Calculated properties

stannite Cu2CdSnSe4 [I-42m, #121] (under +2.25% shear between [100] and [001]) was studied in PET-MAD-S 1.6 (machine-learned potential), where its energy relative to the unstrained cell equals 1.183 meV/atom and its shear stress equals 0.671 GPa. LuGa2 [P6/mmm, #191] was studied in PET-MAD-S 1.6 (machine-learned potential) (remark: doubtful: it relaxed to a cell whose proportions differ from the given one's by over 8%), where its elastic constant C44 equals 57.76 GPa, its Poisson's ratio (Hill average) equals 0.270, its longitudinal speed of sound in a polycrystal equals 3.963 km/s, its transverse speed of sound in a polycrystal equals 2.224 km/s and its elastic Debye temperature equals 275.6 K. Ta2NbW2Mo4 [C2/m] was studied in r2SCAN meta-GGA, where its density of states within about 0.2 eV of the Fermi level equals 0.412 states/eV per atom. Within DD-RSH-CAM, Sc2S2Te [Immm, #71] (biaxially strained by +3% in the (001) plane) is found to have a calculated band gap of 2.00 eV. Within DFT (PBEsol), Ta4ZnPbC2 [P-6m2] is found to have an energy of formation of -0.31 eV/atom. Within r2SCAN meta-GGA, SnCdGe2As4 [P1, #1] is found to have a density of 5.484 g/cm³, a mean distance to the nearest neighbour of 2.519 Å, a lattice constant a of 7.006 Å, a lattice constant b of 7.825 Å, a lattice constant c of 12.40 Å and a mean distance from the Sn site to its 4 nearest neighbours of 2.685 Å. YPd4Cu2Cd [R-3m] was studied in DFT (PBEsol), where its density of states within about 0.2 eV of the Fermi level equals 0.385 states/eV per atom. In the lab, Ce2PdIn8 (P4/mmm) shows a = 4.688, c = 12.203 Å (tetragonal Ho2CoGa8 type, single crystal, single-crystal X-ray diffraction). Within DFT (PBEsol), Ce2PdIn8 [P4/mmm] is found to have a lattice constant a of 4.653 Å, a lattice constant c of 12.02 Å, a density of 8.326 g/cm³, a mean distance to the nearest neighbour of 3.021 Å, a shortest distance from In to its first shell of neighbours of 2.769 Å and a longest distance from In to its first shell of neighbours of 3.290 Å. Within DD-RSH-CAM, SrGaTaO5 [C2/c, #15] is found to have a calculated band gap of 6.54 eV. Within r2SCAN+rVV10, Ti5Ir6Cu [Immm, #71] (fixed Ti5Co6Cu cell) is found to have a density of states within about 0.4 eV of the Fermi level of 0.595 states/eV per atom. Li2Ta2Se3S [P3m1, #156] was studied in r2SCAN meta-GGA, where its elastic constant C13 equals 37.10 GPa, its elastic constant C33 equals 122.1 GPa, its elastic constant C44 equals 45.38 GPa, its Poisson's ratio (Hill average) equals 0.218, its longitudinal speed of sound in a polycrystal equals 4.470 km/s and its transverse speed of sound in a polycrystal equals 2.685 km/s. Experimentally, NiSe2 (Pa-3) has a volume of 17.67 Å³/atom (diffraction). Within r2SCAN meta-GGA, NiSe2 [C2/m, #12] is found to have a volume of 17.9 Å³/atom. Within TM, CrRh5 [Cmmm, #65] is found to have a net moment of 0.14 μB/atom. Measurements on Zn2GeO4 (R-3) at ambient pressure find a volume of 13.41 Å³/atom (diffraction). Within rigid-ion Morse (force field), Zn2GeO4 [I-42d, #122] (under 2.5 GPa) is found to have a volume of 11.8 Å³/atom. Within BEEF-vdW, Rh8Ni [I4/mmm, #139] (under 4 GPa) is found to have a calculated band gap of 0.00 eV. Within MACE-MPA-0 (machine-learned potential), ScZrP2 [R-3m, #166] is found to have an elastic constant C44 of 102.3 GPa, a Poisson's ratio (Hill average) of 0.199, a longitudinal speed of sound in a polycrystal of 6.982 km/s, a transverse speed of sound in a polycrystal of 4.282 km/s and an elastic Debye temperature of 533.8 K. SrGe2Se3 [Immm, #71] was studied in DFT-LDA, where its volume equals 23.9 Å³/atom. PbPdBN [P4/nmm, #129] was studied in DFT-LDA (remark: doubtful: it includes the strain energy of another functional's geometry), where its energy of formation equals -0.13 eV/atom. Within optB86b-vdW, ZrGa2-type TiAl2 (biaxially strained by +2.25% in the (100) plane) is found to have a density of states within about 0.2 eV of the Fermi level of 0.439 states/eV per atom. Within PET-OMat-S (machine-learned potential), VCo4Ga3 [I4/mmm, #139] is found to have a volume of 12.0 Å³/atom. Within DFT (PBEsol), Zn6Hg2S6TeSe [Imm2] (+0.8% biaxial strain in the (001) plane) is found to have a volume of 22.2 Å³/atom. Ga2TeS [R3m] was studied in PBEsol+D3(BJ), where its calculated band gap equals 0.31 eV. Within BLYP, Hf4B3C [Pm-3m] is found to have a density of states within about 0.2 eV of the Fermi level of 0.471 states/eV per atom. Within DFT-LDA, In4SbSe3 [I4/mmm] (remark: doubtful: it includes the strain energy of another functional's geometry) is found to have an energy of formation of -0.40 eV/atom.